{"formula": "Nb₂BaRa₂O₈", "sg": "No. 15", "case": "temperature: 300", "xc": "Boltzmann equation in the hybrid HSE06", "average fractional linewidth Γ/ω at room temperature from the HSE06 phonon BTE [%]": 21.76}
{"formula": "Bi₂Se₃ (bismuth triselenide)", "sg": "No. 70", "case": "(111) surface", "xc": "r2SCAN+rVV10", "VBM depth below vacuum [eV]": 5.7}
{"formula": "SnCuIr₃Ta₃NaGeSb₂", "sg": "No. 160", "xc": "HSE06 hybrid DFT", "phonon thermal conductivity in the direction of highest conductivity at room temperature from HSE06 Boltzmann transport calculations [W m-1 K-1]": 10.50}
{"formula": "ZrY₄N₃Cl₄", "sg": "No. 166", "xc": "r2SCAN+D4, for the best-conducting or the mean polarisation", "remark": "above a zero of ε1 at 2.54 eV that is too damped to count", "lowest plasmon resonance energy (max-conductivity or avg. polarization) [eV]": 14.94}
{"formula": "NiAs-type BeTe", "sg": "P63/mmc", "xc": "r2SCAN meta-GGA", "calculated electronic band gap [eV]": 0.0, "experiment": "BeTe (zincblende, F-43m): band gap = 2.7 eV"}
{"formula": "Rh₂La₃As₂O₄", "sg": "No. 139", "xc": "r2SCAN meta-GGA", "shear modulus of elasticity [GPa]": 42, "E [GPa]": 106}
{"formula": "Ba2InTaO6", "sg": "Fm-3m", "xc": "HSE06 hybrid DFT", "calculated smallest direct gap [eV]": 5.97, "calculated electronic band gap E_g with SOC included [eV]": 5.88, "crystal density [g/cc]": 7.77, "energy above the convex hull of competing phases [meV per atom]": -65}
{"formula": "AlFeF₆", "sg": "No. 148", "case": "temperature: 300", "xc": "HSE06 hybrid DFT", "remark": "without scattering by spins", "phonon thermal conductivity in the direction of highest conductivity at room temperature from HSE06 Boltzmann transport calculations [W m-1 K-1]": 7.63, "average isotopically pure lattice thermal conductivity at room temperature (BTE, HSE06) [W m-1 K-1]": 6.74, "lattice contribution to the a-axis thermal conductivity at room temperature (HSE06 + BTE) [W m-1 K-1]": 6.30, "b-axis lattice thermal conductivity at room temperature (HSE06, phonon BTE) [W m-1 K-1]": 6.30, "BTE-predicted c-direction phonon thermal conductivity κ_ph at room temperature in HSE06 [W m-1 K-1]": 7.63}
{"formula": "Mg₆CBi₂", "sg": "No. 225", "xc": "r2SCAN meta-GGA", "V/N [Å³ per atom]": 21}
{"formula": "TlPbO3", "sg": "R-3", "xc": "r2SCAN meta-GGA", "V/N [Å³ per atom]": 15}
{"formula": "SnCaN₂", "sg": "No. 227", "case": "temperature: 300", "xc": "derived from AMSET without the carriers' screening of phonons (r2SCAN's bands fitted to HSE06's, with spin-orbit coupling), and from the phonons' Boltzmann equation (r2SCAN)", "ZT_max (p-type, T = 600 K, κ_ph scaled from 300 K)": 0.19}
{"formula": "Zr₃HfMgY₂Li₂N₈", "sg": "No. 156", "xc": "r2SCAN meta-GGA", "DOS at E_F [per eV per atom]": 0.123}
{"formula": "YKTe₂", "sg": "No. 166", "xc": "HSE06 with spin-orbit coupling where it matters, at 300 K", "density of states effective mass for electrons m_de with the HSE06 hybrid functional [m₀]": 1.39}
{"formula": "wurtzite-derived zinc silicon nitride", "xc": "HSE06 hybrid DFT", "net magnetization [μ_B/atom]": 0.0}
{"formula": "BaLaFeO4", "sg": "I4mm", "xc": "r2SCAN+U", "net magnetization [μ_B/atom]": 0.0}
{"formula": "InS (indium(II) sulfide)", "sg": "No. 10", "xc": "r2SCAN meta-GGA", "compression modulus [GPa]": 26}
{"formula": "alpha-strontium monoaluminate", "xc": "r2SCAN meta-GGA", "calculated electronic band gap [eV]": 4.9, "experiment": "optical gap = 6.5 eV (onset of fundamental absorption in VUV spectra)"}
{"formula": "Mg2Pt3O8", "sg": "R-3m", "xc": "r2SCAN meta-GGA", "r2SCAN high-frequency relative permittivity": 5.48}
{"formula": "CaHf3S6", "sg": "I41/amd", "xc": "r2SCAN+rVV10", "net magnetization [μ_B/atom]": 0.0}
{"formula": "LaPrB₂O₆", "sg": "No. 11", "xc": "HSE06 hybrid DFT", "ΔE_f [eV atom⁻¹]": -3.2}
{"formula": "CuGdO₂", "sg": "No. 194", "xc": "r2SCAN meta-GGA", "compression modulus [GPa]": 123}
{"formula": "Bi₅Mg₆Ba₃Sb(011̄6) slab", "sg": "No. 164", "xc": "r2SCAN meta-GGA", "surface energy σ [J/m2]": 0.4}
{"formula": "SnPt₂S₆", "sg": "No. 156", "xc": "r2SCAN+rVV10", "ΔE_f [eV atom⁻¹]": -0.5}
{"formula": "Fe3RhO6", "sg": "R3", "case": "(10-14) surface", "xc": "r2SCAN+U", "remark": "may be polar", "surface energy σ [J/m2]": 1.7}